CsSrCaO6I (R3, no. 146) | HLE16 | direction-averaged optical dielectric constant 2.793 | directionally averaged long-wavelength refractive index 1.671 | linear birefringence (e-ray index minus o-ray index) -0.037
In2AlPAs2 (I-4m2, no. 119) | DFT (PBEsol) (remark: doubtful) | direction-averaged optical dielectric constant 12.70 | directionally averaged long-wavelength refractive index 3.564
K5AuO2Te (P4/mmm, no. 123) | DFT (PBEsol) | direction-averaged optical dielectric constant 3.400 | directionally averaged long-wavelength refractive index 1.844
AgAuS2 (P2_1/c, no. 14) | SG4 (remark: doubtful) | direction-averaged optical dielectric constant 12.49 | directionally averaged long-wavelength refractive index 3.534
Al2GeTe (I-42d, no. 122) | DFT (PBEsol) (remark: doubtful) | direction-averaged optical dielectric constant 11.87 | directionally averaged long-wavelength refractive index 3.446
MgSnGe2O7 (C2, no. 5) | r2SCAN+D3(BJ)-ATM | direction-averaged optical dielectric constant 3.324 | directionally averaged long-wavelength refractive index 1.823
ordered In0.375Ga0.25Al0.375P (Pm, no. 6) | DFT (PBEsol) (remark: doubtful) | direction-averaged optical dielectric constant 9.866 | directionally averaged long-wavelength refractive index 3.141
alpha-LiGaO2 (R-3m) | DFT (PBEsol) | direction-averaged optical dielectric constant 3.735 | directionally averaged long-wavelength refractive index 1.933 | linear birefringence (e-ray index minus o-ray index) -0.156 [observed: LiGaO2 (Pna21): electronic permittivity = 2.99 (along a, spectroscopic ellipsometry), refractive index = 1.7852 (single crystal, at 470 nm, greatest principal value)]